Simulation summary

| Formula | Space group | System | Method | Calculated band gap [eV] | measured |
|---|---|---|---|---|---|
| cubic Ca₂AuAs | Fm3̄m, No. 225 | -1.5% biaxial strain in the (110) plane | HSE06 | 0.32 | - |
| tetragonal KTaO₂S | P4/mmm, No. 123 | at 5 GPa | GW (G₀W₀@PBE) | 1.56 | - |
| rhombohedral MgSiO₃ | R32, No. 155 | +2.4% uniaxial strain along [1-100] | PBEsol | 4.58 | unstrained MgSiO3 (enstatite, Pbca): band gap = 8.8 eV (300 K, normal-incidence specular reflectance) |
| BaSeO4 | F-43m | at 2.5 GPa | HSE06@PBE | 5.30 | - |
| monoclinic SnGe₄SeTe₄ | Cm, No. 8 | +2% biaxial strain in the (010) plane, other dimensions held | HSE06@PBE | 0.71 | - |
| L12 Pt₃In | Pm3̄m, No. 221 | - | RPBE+SOC | 0.00 | band gap = 0 eV (Cu3Au type, a metal, no gap) |
| NaH | Fm-3m | - | PBEsol | 3.61 | - |
| GeSb₂SeTe₃ | - | 2D form | PBE | 0.64 | - |
| trigonal ordered In₀.₅Al₀.₅N | P3m1, No. 156 | at 6 GPa | GW (G₀W₀@PBE) | 1.88 | In0.5Al0.5N (alloy, wurtzite, P63mc): optical gap = 2.56 eV (film, sputtered on sapphire, degenerate n-type 10^20-10^21 cm-3, Burstein-Moss shifted) |
| cubic ordered Mg₀.₇₅Zn₀.₂₅Te | P4̄3m, No. 215 | -1% biaxial strain in the (111) plane | PBE | 1.80 | - |
| Hf3ZrO8 | P-4m2 | at 6 GPa | HSE06@PBE | 6.43 | - |
| hexagonal Ti₄InAlO₂ | P6̄m2, No. 187 | - | r²SCAN | 0.00 | - |
| CuAu-ordered GaP₀.₅As₀.₅ | - | -1% biaxial strain in the (100) plane | HSE06@PBE | 1.66 | unstrained GaP0.5As0.5 (alloy, F-43m): band gap = 2.0 eV (300 K) |
| cubic Mg₃P₂ | Pn3̄m, No. 224 | - | PBEsol | 0.98 | Mg3P2 (Ia-3): band gap = 1.6 eV (approximate value) |
| V2WCrN2 | P4mm | - | r²SCAN | 0.00 | - |
| monoclinic ZnCdPb₄O₆ | Cm, No. 8 | on the lattice of ZnCdSn4O6 | PBE | 1.33 | - |
| orthorhombic Hf₃GeO₈ | Pmm2, No. 25 | at 12 GPa | PBE | 2.32 | - |
| monoclinic CuCr₂S₂Te₂ | Cm, No. 8 | - | LDA | 0.00 | - |
| NaCl-type HfC | - | +0.5% biaxial strain in the (110) plane | PBEsol | 0.00 | - |
| MgCdSe2 | Aem2 | - | PBE | 1.49 | - |
| tetragonal PbZrO₃ | P4mm, No. 99 | - | PBE | 2.14 | - |
| 2H-Ge | - | -2.25% uniaxial strain along [11-20] | AM05 | 0.00 | - |
| Zn2NBr | Pnma | - | HSE06@PBE | 3.07 | Zn2NBr (Pna21): band gap = 3.28 eV |
| D022 NbGa₃ | - | at 5 GPa | PBE | 0.00 | - |